First-principles data

RPA@r²SCAN gives orthorhombic Sc$_2$NbVO$_8$ (space group Amm2) a formation energy from the elements of -3.07 eV/atom.
r2SCAN gives monoclinic GaY$_3$N$_4$ (space group C2/m) a volumetric mass density of 6.021 g/cm3, an average nearest-neighbor distance of 2.311 angstrom, an a of 11.07 angstrom, a unit-cell parameter b of 3.342 angstrom, a c-axis lattice parameter of 5.908 angstrom and a conventional unit cell angle β of 97.89 degrees.
r2SCAN gives tetragonal NbMo$_2$O$_6$ (space group P4$_2$/mnm) (+3% equibiaxial strain in (100), other strain components zero) an average nearest-neighbor distance of 2.003 angstrom, a min. O–1NN distance of 1.979 angstrom and a d$_{max}$ from O to its first coordination shell of 2.179 angstrom.
PET-OMat-S (machine-learned potential) predicts that Hf4Pt4InGaSb2 (space group I-4) has a Hill shear modulus of 61.22 GPa, a Hill Young's modulus E$_H$ of 160.0 GPa, an elastic constant C$_{11}$ of 208.2 GPa, an elastic constant C$_{12}$ of 105.0 GPa, an elastic constant C$_{13}$ of 103.2 GPa and an elastic constant C$_{33}$ of 202.3 GPa.
r2SCAN predicts that orthorhombic SrCuO$_2$ ([001] axis strained uniaxially by -2.4%) has an a of 3.612 angstrom, a unit-cell parameter b of 16.35 angstrom, a c-axis lattice parameter of 3.836 angstrom, a volumetric mass density of 5.372 g/cm3, an average nearest-neighbor distance of 2.059 angstrom and a min. Cu–1NN distance of 1.910 angstrom. As measured, SrCuO2 (orthorhombic zigzag-chain, Cmcm) has a = 3.577, b = 16.342, c = 3.918 Å (single crystal, Cmcm setting, on the paper's own axes). As measured, unstrained SrCuO2 (Cmcm) has a density of 5.32 g/cm³ (single crystal, X-ray density).
r²SCAN+rVV10 gives SnGeO3 (space group P21/c) a volumetric mass density of 4.596 g/cm3, an average nearest-neighbor distance of 1.837 angstrom, an a of 6.822 angstrom, a unit-cell parameter b of 9.016 angstrom, a c-axis lattice parameter of 5.811 angstrom and a conventional unit cell angle β of 104.6 degrees.
LAK predicts that tetragonal CsK$_3$Cl$_8$F$_4$ (space group I4/mmm) has a computed lowest direct band-gap energy E$_{dir}$ of 3.237 eV.
PET-MAD-S 1.6 (machine-learned potential) predicts that tetragonal Hf$_2$AuAs$_4$ (space group P-4m2) has a Hill shear modulus of 26.17 GPa, a Hill Young's modulus E$_H$ of 72.86 GPa, an elastic constant C$_{11}$ of 170.0 GPa, an elastic constant C$_{12}$ of 96.57 GPa, an elastic constant C$_{13}$ of 84.18 GPa and an elastic constant C$_{33}$ of 147.2 GPa.
SevenNet-0 (machine-learned potential) gives CrPt2 (space group Cmcm) (remark: without LO-TO splitting) a highest-frequency Γ mode without LO–TO splitting of 184 cm^-1.
LDA gives CdHgSSe (space group P2221) an energy per atom referenced to the Pmm2 atomic arrangement of 0.119 meV/atom.
rev-vdW-DF2 predicts that monoclinic HfZrSe$_2$Te$_2$ (space group Cm) has a formation energy from the elements of -1.10 eV/atom.
r2SCAN predicts that Ruddlesden-Popper Ba2ZrO4 (space group I4/mmm) has a B$_0$ of 117 GPa.